{"formula": "CdHgBr₂I₂", "sg": "P4̄m2, #115", "case": "Te_I, sublattice concentration 1/8", "xc": "PBE+D3(BJ)", "a [Å]": 4.307, "unit cell dimension c [Å]": 11.77, "mean dopant-site bond length (CN = 2) [Å]": 2.775, "lattice volume change on a per-atom basis [%]": -0.678}
{"formula": "Ge2SbAuTe5", "sg": "P3m1", "case": "As substituting for Te (next to 6 Ge), 1 in 20", "xc": "PBE", "a [Å]": 4.242, "unit cell dimension c [Å]": 16.11, "mean dopant-site bond length (CN = 6) [Å]": 2.793, "lattice volume change on a per-atom basis [%]": -0.768}
{"formula": "MgHfTiO5", "sg": "C2/m", "case": "La substituting for Hf, 1 in 6", "xc": "PBEsol", "a [Å]": 10.06, "unit cell dimension b [Å]": 3.873, "unit cell dimension c [Å]": 10.22, "mean dopant-site bond length (CN = 6) [Å]": 2.346, "lattice volume change on a per-atom basis [%]": 1.935}
{"formula": "Ti2N2O", "sg": "Cmc21", "xc": "PBE", "a [Å]": 10.09, "unit cell dimension b [Å]": 6.053, "unit cell dimension c [Å]": 5.465, "crystal density [g cm⁻³]": 2.780, "average nearest-neighbor distance ⟨d_NN⟩ [Å]": 1.859, "minimum distance between any two atoms [Å]": 1.825}
{"formula": "In5GaSe6", "case": "sheet", "xc": "PBEsol", "a [Å]": 3.951, "unit cell dimension b [Å]": 20.55, "average nearest-neighbor distance ⟨d_NN⟩ [Å]": 2.591, "vertical height h between the lowest and highest atoms [Å]": 5.429, "average nearest-neighbor distance around Se (CN = 3) [Å]": 2.613}
{"formula": "Pt₂Pd₂GeSi₃", "sg": "Pm, #6", "case": "Ga_Si (site 2 of 3), Ga doping level: 8.33%", "xc": "r2SCAN", "a [Å]": 5.639, "unit cell dimension b [Å]": 3.568, "unit cell dimension c [Å]": 6.091, "mean dopant-site bond length (CN = 8) [Å]": 2.669, "lattice volume change on a per-atom basis [%]": 0.242}
{"formula": "PbCd₄Se₅", "sg": "Imm2, #44", "xc": "LDA", "a [Å]": 4.292, "unit cell dimension b [Å]": 22.26, "unit cell dimension c [Å]": 6.095}
{"formula": "Ga2AlN3", "sg": "P3m1", "xc": "PBEsol", "a [Å]": 3.152, "unit cell dimension c [Å]": 7.719, "crystal density [g cm⁻³]": 5.212, "average nearest-neighbor distance ⟨d_NN⟩ [Å]": 1.918, "minimum distance between any two atoms [Å]": 1.889}
{"formula": "La5Sb3", "sg": "P63/mcm", "case": "Zr substituting for La (8-fold site), 1 in 20", "xc": "r2SCAN", "a [Å]": 9.538, "unit cell dimension c [Å]": 6.619, "mean dopant-site bond length (CN = 8) [Å]": 3.278, "lattice volume change on a per-atom basis [%]": -1.806}
{"formula": "orthorhombic PdSi", "xc": "PBE", "a [Å]": 5.622, "unit cell dimension b [Å]": 3.460, "unit cell dimension c [Å]": 6.198, "crystal density [g cm⁻³]": 7.410, "average nearest-neighbor distance ⟨d_NN⟩ [Å]": 2.458, "minimum distance between any two atoms [Å]": 2.458, "measured": "a = 5.65, b = 3.4, c = 6.15 Å (powder, X-ray diffraction, on the paper's own axes), density 7.62 g/cm³ (MnP type, X-ray density)"}
{"formula": "Cd2HgS2Se", "sg": "P3m1", "xc": "PBE", "a [Å]": 4.275, "unit cell dimension c [Å]": 10.46, "crystal density [g cm⁻³]": 5.699, "average nearest-neighbor distance ⟨d_NN⟩ [Å]": 2.595, "minimum distance between any two atoms [Å]": 2.567}
{"formula": "LiPt₇", "sg": "Fm3̄m, #225", "xc": "PBE", "a [Å]": 7.848, "measured": "a = 7.725 Å (diffraction)"}
{"formula": "RuNi", "sg": "R3̄m, #166", "xc": "r2SCAN", "a [Å]": 2.601, "unit cell dimension c [Å]": 12.50, "crystal density [g cm⁻³]": 10.87, "average nearest-neighbor distance ⟨d_NN⟩ [Å]": 2.568, "minimum distance between any two atoms [Å]": 2.568}
{"formula": "CdZn₂In₂O₆", "sg": "R3m, #160", "case": "Al_Zn (site 1 of 2), sublattice concentration 1/8", "xc": "PBE", "a [Å]": 3.481, "unit cell dimension c [Å]": 43.65, "mean dopant-site bond length (CN = 4) [Å]": 1.832, "lattice volume change on a per-atom basis [%]": -0.701}
{"formula": "Ru₄GeB", "sg": "P4mm, #99", "xc": "r2SCAN", "a [Å]": 3.684, "unit cell dimension c [Å]": 5.810, "crystal density [g cm⁻³]": 10.27, "average nearest-neighbor distance ⟨d_NN⟩ [Å]": 2.265, "average nearest-neighbor distance around B (CN = 5) [Å]": 2.289}
{"formula": "Sr₂AsH", "sg": "P4/mmm, #123", "case": "Te_As, biaxially strained by -1% in the ordered crystal's own (001) plane, 1 out of 8", "xc": "PBE", "a [Å]": 5.045, "unit cell dimension c [Å]": 4.153, "mean dopant-site bond length (CN = 8) [Å]": 3.397, "lattice volume change on a per-atom basis [%]": 0.626}
{"formula": "Sc₂InAlO₆", "sg": "R3, #146", "case": "Ti_Al, sublattice concentration 1/4", "xc": "LDA", "a [Å]": 5.186, "unit cell dimension c [Å]": 13.91, "mean dopant-site bond length (CN = 6) [Å]": 1.996, "lattice volume change on a per-atom basis [%]": 1.373}
{"formula": "Hf2ZrSe6", "sg": "P-3m1", "case": "I substituting for Se (site 1 of 3), 1 in 24", "xc": "PBE+D3(BJ)", "a [Å]": 3.730, "unit cell dimension c [Å]": 18.35, "mean dopant-site bond length (CN = 3) [Å]": 2.941, "lattice volume change on a per-atom basis [%]": 0.918}
{"formula": "wurtzite ZnO", "sg": "P63mc", "case": "Mg substituting for Zn, 1 in 18", "xc": "PBEsol", "a [Å]": 3.239, "unit cell dimension c [Å]": 5.222, "mean dopant-site bond length (CN = 4) [Å]": 1.968, "lattice volume change on a per-atom basis [%]": 0.013}
{"formula": "PtPd₃Ni₂Si₃", "sg": "Amm2, #38", "xc": "PBEsol", "a [Å]": 3.524, "unit cell dimension b [Å]": 10.56, "unit cell dimension c [Å]": 6.274, "crystal density [g cm⁻³]": 10.19, "average nearest-neighbor distance ⟨d_NN⟩ [Å]": 2.356, "minimum distance between any two atoms [Å]": 2.300}
{"formula": "hexagonal close-packed Al", "case": "Mn_Al, sublattice concentration 1/48", "xc": "PBEsol", "a [Å]": 2.825, "unit cell dimension c [Å]": 4.671, "mean dopant-site bond length (CN = 12) [Å]": 2.775, "lattice volume change on a per-atom basis [%]": -1.115}
{"formula": "Ga₅PAs₄", "sg": "I4̄, #82", "xc": "LDA", "a [Å]": 8.801, "unit cell dimension c [Å]": 5.569}
{"formula": "Fe₂AlO₄ spinel", "sg": "Fd3̄m, #227", "case": "Ti_Al, sublattice concentration 1/4", "xc": "PBEsol", "a [Å]": 8.293, "mean dopant-site bond length (CN = 4) [Å]": 1.839, "lattice volume change on a per-atom basis [%]": 1.239}
{"formula": "MnNiP", "sg": "P6̄2m, #189", "xc": "PBEsol", "a [Å]": 5.779, "unit cell dimension c [Å]": 3.401}